Computed values

formula & symmetry & system & functional & remark & result & lab value \\
\hline
rhombohedral MgO6SnY2 & R-3 & - & PBEsol & - & Debye temperature derived from elastic moduli 482.4 K & - \\
full-Heusler Pd2SnY & - & at 2.5 GPa & HSEsol & without LO-TO splitting & highest phonon wavenumber at q = 0 (without LO–TO splitting) 184 cm^-1 & - \\
ZrTaC2 & P-3m1 & - & r2SCAN & - & bulk resistivity at room temperature 37.0 μΩ-cm & - \\
rhombohedral C3MoNbZr2 & R3m & - & SevenNet-l3i5 (machine-learned potential) & - & formation enthalpy -0.48 eV atom⁻¹ & - \\
orthorhombic C3HfSi2 & Pmm2 & - & PBEsol & - & formation enthalpy -0.05 eV atom⁻¹ & - \\
monoclinic Ge2PtS4Se2 & Cm & - & r2SCAN+rVV10 & - & mass density 5.565 g/cm³; mean nearest-neighbour distance 2.409 Å; lattice constant a 13.16 Å; b 3.522 Å; length of lattice vector c 8.439 Å; conventional unit-cell parameter β 107.1 deg & - \\
tetragonal GeHfN2O & I4mm & - & r2SCAN & - & formation enthalpy -1.27 eV atom⁻¹ & - \\
orthorhombic Al3AsP2 & Pmn2_1 & - & r2SCAN & - & lowest zone-centre optic mode frequency (negative when imaginary) 84.46 cm^-1; directionally averaged lattice thermal conductivity κL at 300 K 44.53 W/(m K); isotropic average of the lattice thermal conductivity tensor at 300 K in the absence of isotopic disorder 44.53 W/(m K) & - \\
monoclinic GaIn2N4Sc & Cm & - & r2SCAN & - & average volume per atom 11.5 Å³/atom & - \\
TiPtPd2 & P4/mmm & - & MACE-MPA-0 (machine-learned potential) & - & formation enthalpy -0.72 eV atom⁻¹ & - \\
hexagonal B2STa3 & P6_3/mmc & - & PBEsol & - & formation enthalpy -0.82 eV atom⁻¹ & - \\
orthorhombic As4GaIn3 & Amm2 & - & PBEsol & without LO-TO splitting & highest phonon wavenumber at q = 0 (without LO–TO splitting) 229 cm^-1 & - \\
orthorhombic Br4Cu2KNa & I222 & - & r2SCAN & - & average volume per atom 29.4 Å³/atom & - \\
tetragonal Ge4Ni2TiZr & P4mm & at 5 GPa & HSE06 & - & computed band gap 0.00 eV & - \\
germanium (Ge) & - & - & r2SCAN & - & average volume per atom 22.8 Å³/atom & volume = 22.63 Å³/atom (298 K, diffraction) \\
monoclinic CsH2KS2 & Pm & biaxially strained by -2% in the (100) plane & evGW@r2SCAN & - & computed lowest direct bandgap 6.426 eV & - \\
Pd3AgCu2 & P-3m1 & - & EAM (force field) & - & elastic constant C44 35.36 GPa; Poisson's ratio (Hill) 0.377; vL (polycrystal) 4.428 km/s; aggregate shear-wave velocity VS 1.966 km/s; Debye temperature derived from elastic moduli 272.1 K & - \\
cubic V4WZr & F-43m & fixed TiV4W cell & LDA & - & N(E) within ~0.2 eV of EF 1.357 states/eV per atom & - \\
orthorhombic Al3BaIn & F222 & - & PBEsol & - & average volume per atom 24.4 Å³/atom & - \\
rhombohedral Ga2In3P4Sb & R3m & - & N12 & - & arithmetic mean of the Voigt and Reuss shear moduli 33.16 GPa; Young's modulus (Voigt–Reuss–Hill average) 85.15 GPa; elastic constant C11 116.5 GPa; elastic constant C12 39.73 GPa; elastic constant C13 35.39 GPa; elastic constant C33 138.6 GPa & - \\
K3Lu3Se2S4 & C2/m & - & PBEsol & doubtful & electron effective mass m* 0.54 m_e & - \\
monoclinic calcium peroxide (CaO2) & C2/c & uniaxial [010] strain of +1% & r2SCAN & - & strain-induced change in total energy 0.513 meV/atom; uniaxial normal stress (compression negative) 1.336 GPa & - \\
tetragonal MoRhRuSi & I4/mmm & - & r2SCAN+SOC & - & average volume per atom 13.4 Å³/atom & - \\
monoclinic Ca2MgN2 & C2/m & biaxially strained by -0.5% in the (001) plane & r2SCAN & - & average volume per atom 17.2 Å³/atom & - \\